Computed values

r²SCAN predicts that the neutral Si_Ti defect in Ti2PdSi2 [P4/mbm] (30-atom cell) has a DOS within ~0.4 eV of E_F of 0.554 states/eV per atom.
HSE06 predicts that a (10-10)-oriented surface of Y4Ag2ZnAl [R-3m] (7.3 Å film) (remark: doubtful: it includes the strain energy of another functional's geometry) has a surface energy of 1.25 J m⁻².
PBEsol gives S substituting for O in CuRh2O4 [Fd-3m] (1 in 16) (remark: doubtful: the cells may be in different spin or electronic states, so their differences needn't come from the stated change) a DOS within ~0.4 eV of E_F of 0.858 states/eV per atom.
mBEEF gives a (10-10)-oriented surface of Mg3Pd2Ag3 [P-62m] (12.6 Å film) a DOS within ~0.2 eV of E_F of 0.300 states/eV per atom.
r²SCAN predicts that the S_O defect (next to 1 Mg, 2 Sn and 1 Zn) in MgZn3Sn2O8 [C2/m] (1 in 16) has an a of 10.76 angstrom, a b of 6.270 angstrom, a c-axis lattice parameter of 6.054 angstrom, an average nearest-neighbor distance at the 4-coordinate dopant site of 2.375 angstrom and a relative change in mean atomic volume of 4.130 %.
TM predicts that the In_Tc defect in SrTcO3 [C2/m] (1 in 6) has a computed largest eigenvalue gap in the neighborhood of the Fermi level of 0.529 eV and a computed E_gap (HOMO-LUMO) of 0.529 eV.
Experiment gives VPt3 (I4/mmm) a saturation moment per atom of 0.025 μB (4.2 K, high-field magnetization to 150 kOe). r²SCAN gives TiAl3-type VPt3 a magnetic moment of 0.25 μB/atom.
HSE06 gives the neutral Sn_i defect in Y4InSnC2 [P-6m2] (32-atom cell) a DOS within ~0.4 eV of E_F of 0.283 states/eV per atom.
HISS gives Li3Hg2In3S8 [P-4] an effective mass of electrons of 0.25 m_0.
B3LYP gives LaCu2BiO2Se2 [P4mm] a computed largest eigenvalue gap in the neighborhood of the Fermi level of 1.167 eV and a computed E_gap (HOMO-LUMO) of 1.167 eV.
optB86b-vdW gives a (11-20)-oriented surface of IrB [P-6m2] (4.5 Å film) (remark: doubtful: it includes the strain energy of another functional's geometry) a surface energy of 2.71 J m⁻².
PBEsol gives YScTe3 [P21/m] (remark: doubtful: the gap is so narrow that the bands may be inverted) an effective mass of electrons of 0.52 m_0.
PBEsol predicts that the Ge_Sb defect in TiMn2Sb [Fm-3m] (1 in 8) has a DOS within ~0.4 eV of E_F of 0.820 states/eV per atom, a spin polarization ratio near the Fermi energy of -53.56 %, a net μ_spin per cell of 8.506 Bohr magnetons and a largest atomic spin magnetic moment of 0.805 Bohr magnetons.
PBEsol gives BaPdGeSi2 [I4mm] a C33 of 135.6 GPa, a C44 of 56.96 GPa, a polycrystalline Poisson's ratio ν (Hill average) of 0.262, a v_L (polycrystal) of 4.911 km/s, a transverse sound velocity v_t of the polycrystalline aggregate of 2.790 km/s and a Debye temperature (elastic) of 340.6 K.
r²SCAN predicts that Ta2W2Se7Te [Pm] has a DOS within ~0.4 eV of E_F of 0.420 states/eV per atom.
PBEsol gives the (110) surface of TiTaMnIr [F-43m] (6.5 Å film) a nearest-neighbor distance averaged over all atoms of 2.586 angstrom, a vertical distance between the film's topmost and bottommost nuclei of 4.506 angstrom and a smallest interatomic separation of 2.506 angstrom.
r²SCANh predicts that the S_Se defect in NiSeO4 [Cmcm] (1 in 6) has a computed largest eigenvalue gap in the neighborhood of the Fermi level of 3.607 eV, a computed E_gap (HOMO-LUMO) of 3.607 eV, a net μ_spin per cell of 12 Bohr magnetons and a largest atomic spin magnetic moment of 1.755 Bohr magnetons.
r²SCAN gives the neutral V_Pd defect (site 5 of 5) in Pd12AgSn3 [P4/mmm] (32-atom cell) a DOS within ~0.4 eV of E_F of 0.619 states/eV per atom.
r²SCAN predicts that the As_Sn defect in cubic Ca2Sn [Fm-3m] (1 in 8) has an a of 7.476 angstrom, an average nearest-neighbor distance at the 8-coordinate dopant site of 3.216 angstrom and a relative change in mean atomic volume of -2.668 %.
rVV10 gives the Bi_Se defect (site 1 of 2) in 3R-NbSe2 (1 in 32) (remark: doubtful: the cells may differ in a second way, such as a distortion that only some of them made, so their differences needn't come from the stated change) a DOS within ~0.4 eV of E_F of 0.699 states/eV per atom.
PET-MAD-S 1.6 (machine-learned potential) gives the Cl_S defect (site 1 of 3) in TaMoS3Se [Cm] (1 in 18) (remark: doubtful: it includes the strain energy of another functional's geometry) a substitutional energy of -0.41 eV.
LDA gives the Zn_As defect (next to 6 Zr) in HfZr3Sb2As2 [P3m1] (1 in 8) a DOS within ~0.4 eV of E_F of 0.443 states/eV per atom.
MS-B86bl predicts that a 2D slab of ZrTeS4 [C2/m] (3 layers) (remark: doubtful) has an effective mass of electrons of 0.32 m_0.
optB88-vdW gives a 2D slab of Hf2PtSe4Te2 [Cm] (1 layer) (remark: doubtful) an E_vac − E_VBM of 4.95 eV.